formula, symmetry, case, method, remark, computed bandgap [eV], measured
Sn₂HfGeN₄, Cm, +0.75% uniaxial strain along [100], DFT-PBE, -, 1.33, -
alpha-BeO, -, +1% biaxial strain in the (0001) plane, GW (G0W0@PBEsol), -, 10.13, "unstrained BeO (P63mc): band gap = 10.59 eV (ground-state structure, not zinc-blende)"
rock salt KF, -, -, GW (G0W0@PBE), -, 9.81, "band gap = 10.8 eV (rock salt, mostly low-temperature values)"
CsCl-type CsBr, Pm3̄m, at 4 GPa, HSE06@PBE, -, 5.78, CsBr (Pm-3m) at ambient pressure: band gap = 7.3 eV
ZnSiO₃, Pnma, -, DFT-HSE06, -, 5.80, -
Mo2SeTe3, P3m1, -0.5% biaxial strain in the (0001) plane, GW (G0W0@PBE), -, 1.00, -
LiBr, -, "sheet, +3.2% biaxial strain in its plane", HSE06@PBE, -, 6.26, -
TlInClBr, P4mm, +1% uniaxial strain along [001], SCAN, -, 2.13, -
TiSSe, -, "sheet, on the lattice of ZrSSe", DFT-PBEsol, -, 0.27, -
CdCl₂, R3̄m, "+4.5% biaxial strain in the (0001) plane, other dimensions held", PBE+D4, -, 3.09, "unstrained CdCl2 (R-3m): band gap = 6.4 eV (single crystal, near-normal-incidence reflectance)"
Nb₂CN, Imma, -, LAK, -, 0.00, -
K2ClBr, P4/mmm, -, HSE06@PBE, -, 5.13, -
Cd₆SSe₂Te₃, C2, -, DFT (LDA), -, 0.00, -
GeSi₆C, Pm, -, PW91, -, 0.00, -
Pb₃GeO₄, Cm, on the lattice of Sn3GeO4, rev-vdW-DF2, -, 1.45, -
Mg₃CdN₂I₂, Cmm2, +0.8% uniaxial strain along [010], PBE+D3, -, 0.90, -
In₃Ga₄As₃Sb₄, R3m, "+3% uniaxial strain along [0001], other dimensions held", DFT-PBE, -, 0.00, -
VWN2, Amm2, +3% uniaxial strain along [001], vdW-DF-cx, -, 0.00, -
SrCa₂Zr₂Nb₂O₁₂, R3̄m, -, DFT-PBEsol, -, 2.24, -
ordered Ga₀.₅Al₁.₅O₃, Cm, -, DFT-r2SCAN, -, 4.11, "Ga0.5Al1.5O3 (alloy, R-3c): band gap = 7.88 eV (film, XPS energy-loss onset)"
RuMoN2, R-3m, at 2 GPa, DFT-r2SCAN, -, 0.00, -
ScYN₂, C2/m, -, r2SCAN+rVV10, -, 0.48, -
ZrTiN2, P2/m, "+2.4% uniaxial strain along [001], other dimensions held", DFT-r2SCAN, -, 0.00, -
AgTaO₃, R3̄c, -, DFT (LDA), -, 1.71, -
Na₃OCl, Pm3̄m, +2% biaxial strain in the (001) plane, DFT-HSE06, -, 3.63, -
zinc blende GaAs, F4̄3m, "+3% uniaxial strain along [110], other dimensions held", PBE+D3(BJ), doubtful: the gap is so narrow that the bands may be crossed or inverted, 0.13, unstrained GaAs (F-43m): band gap = 1.4 eV (300 K)
Pb₃ZrTi₂O₉, Pmm2, -, PBE0, -, 4.25, -
H₂CdO₂, P3̄m1, -0.8% biaxial strain in the (0001) plane, GW (G0W0@PBE), -, 3.33, "H2CdO2 (P-3m1): band gap = 4.45 eV (nanostructure, 40 nm, optical absorption)"
Mn₂NiO₃, P3̄m1, -, HSEsol, -, 2.84, -
ZnGePAs, I2₁2₁2₁, +1% uniaxial strain along [010], HSE06@PBE, -, 1.25, -
wurtzite MgTe, -, -, DFT-r2SCAN, -, 3.23, "band gap = 3.49 eV (β, wurtzite, direct)"
ordered Sn₀.₂₅Ge₀.₇₅O₂, C2, -, HSE06@PBE, -, 4.59, -